First-principles data

Q: What does AM05 give for neutral Ni_i in NiCo4WSi9 (space group No. 160) (45-atom supercell, referenced to the pure elements) (remark: doubtful: it includes the strain energy of another functional's geometry)?
A: The defect formation enthalpy ΔH_f is -0.30 eV.

Task: estimate the r2SCAN+SOC result for Au2RhSr8 (space group No. 12).
Answer: DOS near E_F (about ±0.4 eV) 0.661 states/eV per atom

Task: estimate the r2SCAN result for Sn2Ti (space group No. 70).
Answer: DOS near E_F (about ±0.4 eV) 0.653 states/eV per atom

Task: estimate the MACE-MPA-0 (machine-learned potential) result for ReO3 (space group P6/mmm).
Answer: average volume per atom 10.7 A^3/atom
In the lab, ReO3 (Pm-3m) shows a volume of 13.02 Å³/atom (diffraction).

Q: What does r2SCAN give for neutral V_Rh (site 2 of 3) in PdRh3Y4 (space group No. 123) (32-site supercell)?
A: The DOS near E_F (about ±0.4 eV) is 0.522 states/eV per atom.

Task: estimate the r2SCAN+D3(BJ)-ATM result for neutral V_Ga in GaScMg (space group No. 194) (36-site supercell).
Answer: DOS near E_F (about ±0.4 eV) 0.381 states/eV per atom

Task: estimate the PBEsol result for Fe2VNb (110) (space group No. 123) (3.9-Å-thick slab) (remark: doubtful).
Answer: E_vac − E_F 4.36 eV

Task: estimate the HSE06 result for GeCu2O4 (space group No. 70) (remark: not the ground state).
Answer: largest local spin magnetic moment μ_spin 0.761 Bohr magnetons
When GeCu2O4 (I41/amd) is measured, the ordered moment is 0.89 μB (for Cu, roughly, at 2 K, by neutron diffraction, on a powder).

Q: What does HSE06 give for Nb2TaGe6 (space group No. 21)?
A: The DOS near E_F (about ±0.2 eV) is 0.344 states/eV per atom.

Q: What does optB88-vdW give for a (100) slab of Ga2HfY2 (~14 Å thick, indexed on the ordered crystal's axes)?
A: The DOS near E_F (about ±0.2 eV) is 1.065 states/eV per atom.

Q: What does rSCAN give for CdCa2O3 (10-10) (space group No. 164) (11.7-Å-thick slab)?
A: The ionisation energy is 3.58 eV.

Q: What does PBEsol+SOC give for H_O in gamma-nickel orthosilicate (12.5% H doping)?
A: The total spin magnetic moment of the cell is 6.984 Bohr magnetons, the largest local spin magnetic moment μ_spin is 1.572 Bohr magnetons and the maximum magnitude of the site-projected orbital moment is 0.152 Bohr magnetons.

Task: estimate the optB88-vdW result for neutral Zr_i in SnGaZr4N2 (space group No. 187) (32-site supercell).
Answer: DOS near E_F (about ±0.4 eV) 0.483 states/eV per atom

Task: estimate the r2SCAN result for Al8Cu4Zr (space group No. 12).
Answer: DOS near E_F (about ±0.4 eV) 0.306 states/eV per atom

Q: What does PET-OMat-S (machine-learned potential) give for Fe4MoTa (space group No. 164)?
A: The elastic constant C44 is 77.34 GPa, the polycrystalline Poisson's ratio ν (Hill average) is 0.270, the longitudinal wave velocity of the polycrystalline aggregate is 4.938 km s⁻¹, the transverse acoustic velocity v_T in polycrystalline form is 2.772 km s⁻¹ and the elastic-constant Debye temperature T_D is 395.0 K.

Task: estimate the HSE06 result for SnThRb2S4 (space group No. 10).
Answer: calculated widest band gap in the vicinity of the Fermi level 2.019 eV and calculated energy gap between occupied and unoccupied states 2.019 eV

Task: estimate the vdW-DF2 result for a neutral O vacancy (site 3 of 4) in Sr3Al2Hf3O12 (space group R3) (40-atom cell).
Answer: calculated widest band gap in the vicinity of the Fermi level 2.615 eV and calculated energy gap between occupied and unoccupied states 1.507 eV

Task: estimate the PBEsol result for the (11-20) surface of Ag3Cu4 (space group R-3m) (4.1 Å film) (remark: doubtful: the k-mesh, or the interpolation on it, may be too coarse).
Answer: DOS near E_F (about ±0.2 eV) 0.269 states/eV per atom

Q: What does PBEsol+DMFT give for Sn2Cu3PdCo2 (space group No. 69)?
A: The calculated bandgap energy is 0.00 eV.

Q: What does HSE06 give for SnZnHg2S4 (space group P-42m)?
A: The calculated bandgap energy is 0.77 eV.

Q: What does MACE-MPA-0 (machine-learned potential) give for Cu4Cd3SnBi4 (space group P-43m)?
A: The transverse acoustic velocity v_T in polycrystalline form is 1.268 km s⁻¹ and the elastic-constant Debye temperature T_D is 148.0 K.

Q: What does HSE06 give for the (10-10) surface of Zr2Ga (space group P63/mmc) (16.7 Å film)?
A: The calculated bandgap energy is 0.00 eV.
In the lab, bulk Zr2Ga (C16, I4/mcm) shows a band gap of 0 eV (a metal, no gap).

Task: estimate the r2SCAN+D3(BJ)-ATM result for Sn_S (4-fold site) in silver aluminum sulfide (space group No. 156) (1 of 18 replaced).
Answer: total spin magnetic moment of the cell 2 Bohr magnetons and largest local spin magnetic moment μ_spin 0.380 Bohr magnetons

Task: estimate the PBEsol result for neutral V_Sr (site 2 of 2) in Bi3Sr2 (space group No. 52) (supercell size: 40 atoms, chemical potential limit: Bi-rich) (remark: doubtful).
Answer: defect formation enthalpy ΔH_f 0.96 eV

Q: What does PBEsol give for neutral Cu_Sn (next to 3 Au and 3 In) in Sn4In2CuAu (space group No. 156) (32-atom supercell, referenced to the pure elements)?
A: The defect formation enthalpy ΔH_f is 0.52 eV.

Q: What does rVV10 give for a sheet of Hf2ZrV2Se10 (space group C2/m) (2 layers)?
A: The DOS near E_F (about ±0.2 eV) is 0.479 states/eV per atom and the largest local spin magnetic moment μ_spin is 1.276 Bohr magnetons.

Q: What does r2SCAN give for AgRuF6 (space group No. 163)?
A: The bulk modulus is 17 GPa.

Task: estimate the HSE06 result for RhTa5 (110) (space group No. 123) (4.6-Å-thick slab) (remark: doubtful: it includes the strain energy of another functional's geometry).
Answer: γ_surf 2.69 J m-2

Task: estimate the HISS result for VTiO4 (110) (space group No. 51) (4.0-Å-thick slab).
Answer: largest local spin magnetic moment μ_spin 0.798 Bohr magnetons

Q: What does HSE06 give for neutral Al_Ga (site 3 of 3) in Al2Ga3BAs6 (space group No. 156) (48-site supercell)?
A: The calculated widest band gap in the vicinity of the Fermi level is 0.828 eV and the calculated energy gap between occupied and unoccupied states is 0.828 eV.

Q: What does PBEsol give for P substituting for Sb in a sheet of GeSbTe3 (1 in 8)?
A: The E_vac − E_F is 4.84 eV.

Task: estimate the N12 result for neutral V_Ti (next to 8 Cu and 4 Ti) in Cu4AgTi3 (space group No. 25) (32-site supercell).
Answer: DOS near E_F (about ±0.4 eV) 0.925 states/eV per atom